Formula, Symmetry, System, Theory, Remark, Result, measured
O9 Ti3 V2, C2/c, -, HSE06 hybrid DFT, -, formation energy -3.03 eV/atom, -
Al11 Ga1 O24 Se2 Sr8, P-4, (101) slab, r2SCAN meta-GGA, may be polar, surface energy 1.26 J/m2, -
Ca1 Ni2 Si1, P63/mmc, -, r2SCAN+rVV10, -, elongation of the equilibrium shape 1; flatness of the equilibrium shape 1.25; share of the equilibrium shape on its main form of face 29 %; mean surface energy of the equilibrium shape 1.625 J/m²; formation energy of a 5 nm particle -0.322 eV per atom; sphericity of the equilibrium shape 0.96, -
Be1 Cu2 Sn1 Te4, I-4, (102) slab, "HSE06, as a correction to r2SCAN", -, ionisation energy by HSE06 5.43 eV; electron affinity by HSE06 4.68 eV, -
Al1 Sb1, -, -, HSE06+D3, -, calculated band gap 1.71 eV, band gap = 1.6 eV
Ni3 O9 Sr4, P321, -, r2SCAN+U, -, volume 12.5 Å³/atom, -
GeSb2Se4, R3m, -, r2SCAN+D4, -, formation energy -0.23 eV/atom, -
In1 Pt5, Cmmm, -, BEEF-vdW, -, net magnetic moment 0.00 μB/atom, -
In2 Ir2 Mg3, P63/mmc, "neutral magnesium vacancy, Mg-rich", r2SCAN meta-GGA, -, formation energy 1.81 eV, -
MgAl2GeN4, I-42m, neutral N vacancy, r2SCAN meta-GGA, -, change of the net moment by a vacancy 1 μB, -
Ca3 Cu2 P4 Sn2, P-3m1, -, HSE06 hybrid DFT, -, calculated least direct gap 0.96 eV; calculated band gap with spin-orbit coupling 0.23 eV, -
NiGa31Sb24As8, Cm, -, r2SCAN+rVV10, -, density 5.58 g/cm³; energy above competing phases 38 meV/atom; cohesive energy 3.21 eV/atom; states at Fermi level 0.11 per eV per atom, -
Ga4 O8 Ti1, C2/m, sodium interstitial defect, "r2SCAN, against HSE06's band edges", -, "defect's donor level, below the conduction-band bottom 0.72 eV; defect's deepest level, from the nearer band edge 0.72 eV", -
Rh3SnB, Pm-3m, (110) surface, r2SCAN meta-GGA, -, surface energy 1.56 J/m2, -
O1 Zr2, P312, -, r2SCAN meta-GGA, -, volume 16.0 Å³/atom, -
Au1 In1 Nb6, P4/mmm, -, r2SCAN meta-GGA, -, calculated band gap 0.00 eV, -
B3 Ni7, P63mc, "(11-21) slab, ISPIN = 1", r2SCAN meta-GGA, -, surface energy 2.58 J/m2, -
Cd1 Cs1 P1, P4/nmm, -, r2SCAN meta-GGA, -, formation energy -0.47 eV/atom, -
Nb5Si3B, P63/mcm, (11-22) surface, r2SCAN meta-GGA, -, surface energy 2.46 J/m2, -
Al1 Ca2 Ga1 O5, Ima2, neutral aluminum vacancy, r2SCAN meta-GGA, -, change of the net moment by a vacancy 1 μB, -
Bi8 Ga16 S31 W1, P1, -, r2SCANh, -, formation energy -0.62 eV/atom, -
La2NiSb, Pnma, (001) surface, r2SCAN+rVV10, -, surface energy 1.01 J/m2, -
Bi3AlS6, P21/m, -, G0W0 with spin-orbit coupling, -, calculated band gap 1.74 eV, -
famatinite-type Ga3AlAs4, -, (110) slab, r2SCAN meta-GGA, -, surface energy 0.75 J/m2, -